| crystal | space group | system | method | remark | result | experimental value |
|---|---|---|---|---|---|---|
| In2Si2O7 | Fd-3m | at 6 GPa | CHGNet 0.3.0 (machine-learned potential) | - | mean atomic volume 9.6 Å³ per atom | In2Si2O7 (C2/m) at ambient pressure: volume 11.89 Å³/atom (300 K, diffraction) |
| Na3HI2 | P4/mmm | - | DFT (LDA) | - | enthalpy of formation -1.00 eV per atom | - |
| LaCsNF | R3m, No. 160 | uniaxial [11-20] strain of +1.5% | HSE06@PBE | - | computed VBM–CBM gap 2.44 eV | - |
| ZrZnLa₂O₆ | Fm-3m, No. 225 | - | DFT (PBEsol) | - | mean atomic volume 13.0 Å³ per atom | - |
| Zn₂MgO₃ | P3m1, No. 156 | under biaxial strain of -4.5% in the (10-10) plane | TPSS | - | computed VBM–CBM gap 1.26 eV | Zn2MgO3 (alloy, P63mc): band gap 3.99 eV (film, optical transmission) |
| AlGaN₂ | Pmc2₁, No. 26 | -3% [010] uniaxial strain, lateral dimensions fixed | hybrid DFT (HSE06) | - | computed minimum vertical band gap 4.546 eV | - |
| NbTaNa₂O₆ | R3, No. 146 | - | DFT (PBEsol) | - | enthalpy of formation -2.60 eV per atom | - |
| Sr6GeN2S | P4/mmm | - | DFT (PBEsol) | - | enthalpy of formation -0.86 eV per atom | - |
| In2AsSb | P3m1 | at 1.5 GPa | optB88-vdW | without LO-TO splitting | top zone-centre optical mode 202 cm^-1 | - |
| MoWP₂As₂ | Cm, No. 8 | under biaxial strain of +2% in the (100) plane | rSCAN | - | electronic density of states near the Fermi level (within about 0.2 eV) 0.182 states/eV per atom | - |
| NiRuCo₂ | Cmmm, No. 65 | - | revTPSS | - | net spin moment 0.94 μB per atom | - |
| NbLaS₄ | Cm, No. 8 | at 0.5 gigapascals | PBE+D3(BJ) | - | mean atomic volume 22.2 Å³ per atom | - |
| Fe | I4/mmm | - | DFT (LDA) | - | electronic density of states near the Fermi level (within about 0.4 eV) 1.409 states/eV per atom; highest spin moment of any atom 1.337 μB | Fe (γ (fcc)): ordered moment 0.7 μB (for Fe, precipitates in fcc copper, 1.5-4.6 K, neutron diffraction) |
| L12 lanthanum tristannide | - | - | PET-OMAD-S (machine-learned potential) | - | G_Hill 16.51 GPa; Hill Young's modulus E_H 45.28 GPa; elastic modulus C11 67.58 GPa; elastic modulus C12 53.94 GPa; elastic modulus C44 29.41 GPa; Poisson's ratio (Voigt–Reuss–Hill average) 0.371 | Young's modulus 64 GPa (nanoindentation), C11 70.5 GPa (295 K, inelastic neutron scattering), C12 42 GPa (295 K, inelastic neutron scattering), C44 33.5 GPa (295 K, inelastic neutron scattering) |
| Cd₄S₃Se | Cm, No. 8 | under biaxial strain of -4.5% in the (001) plane | DFT (PBE) | doubtful | elastic strain energy 24.97 meV per atom | - |
| cubic SRO | Pm-3m, No. 221 | at 10 gigapascals | DFT (PBE) | - | mean atomic volume 11.8 Å³ per atom | SrRuO3 (Pnma) at ambient pressure: volume 12.08 Å³/atom (diffraction) |
| GeSn₂N₄ | I-42d, No. 122 | - | PET-MAD-S 1.6 (machine-learned potential) | - | G_Hill 62.53 GPa; Hill Young's modulus E_H 157.9 GPa; elastic modulus C11 137.9 GPa; elastic modulus C12 100.1 GPa; elastic modulus C13 83.60 GPa; elastic modulus C33 193.8 GPa | - |
| Ni₅PtFeMn | P4/mmm, No. 123 | under biaxial strain of -2% in the (100) plane | DFT (PBEsol) | - | mean atomic volume 11.2 Å³ per atom | - |
| AlFeLa₂O₆ | P4/mmm, No. 123 | - | DFT (PBE) | doubtful | highest spin moment of any atom 2.053 μB | - |
| HfWCSi | R3m | -3% biaxial strain in the (0001) plane | rSCAN | - | electronic density of states near the Fermi level (within about 0.2 eV) 0.582 states/eV per atom; ⟨v_F⟩ 4.293 10⁵ m/s | - |
| Nb₃TaO₈ | C2/m, No. 12 | uniaxial [100] strain of -1% | MACE-MPA-0 (machine-learned potential) | - | elastic strain energy 0.488 meV per atom; stress along the uniaxial loading direction (positive for tension) -1.257 GPa | - |
| AlAuLa | P6₃/mmc, No. 194 | - | DFT (PBE) | - | electronic density of states near the Fermi level (within about 0.2 eV) 0.972 states/eV per atom | - |
| SnVAs₂Cl₂ | P2/m, No. 10 | - | rVV10 | - | minimum first-shell distance around As 2.444 angstrom; longest As–neighbour distance in the first coordination sphere 2.542 angstrom | - |
| TiNbGe4 | F222 | - | DFT (r2SCAN) | - | mean atomic volume 16.1 Å³ per atom | - |
| cubic strontium nickel tungstate | - | - | DFT (PBEsol) | doubtful | conduction-band effective mass 0.66 m_e | - |
| antimony pentafluoride | P6₃/mmc, No. 194 | - | r²SCAN+D3(BJ) | - | conduction-band effective mass 0.77 m_e | - |
| NiCo₂FeB₂ | Cm, No. 8 | - | PET-OMat-S (machine-learned potential) | - | G_Hill 109.4 GPa; Hill Young's modulus E_H 286.9 GPa; Poisson's ratio (Voigt–Reuss–Hill average) 0.311; aggregate compressional wave velocity V_P 7.058 km s⁻¹; S-wave velocity of the polycrystalline material 3.693 km s⁻¹; Θ_D (elastic) 596.5 K | - |
| tungsten trisulfide | P4/ncc, No. 130 | - | DFT (LDA) | - | computed minimum vertical band gap 0.933 eV | - |
| Hf3TiN4 | Pm-3m | +3% biaxial strain in the (001) plane, other dimensions held | DFT (PBEsol) | - | electronic density of states near the Fermi level (within about 0.2 eV) 0.410 states/eV per atom | - |
| Na2HfMoO6 | R3 | +1% uniaxial strain along [1-100] | DFT (PBE) | - | computed VBM–CBM gap 1.72 eV | - |
| chalcopyrite silver indium sulfide | - | - | DFT (PBEsol) | - | computed minimum vertical band gap 0.268 eV | band gap 1.87 eV (tetragonal chalcopyrite) |
| W2Mo | P-3m1 | -0.75% biaxial strain in the (0001) plane | SCAN | - | electronic density of states near the Fermi level (within about 0.2 eV) 0.444 states/eV per atom; ⟨v_F⟩ 8.566 10⁵ m/s | - |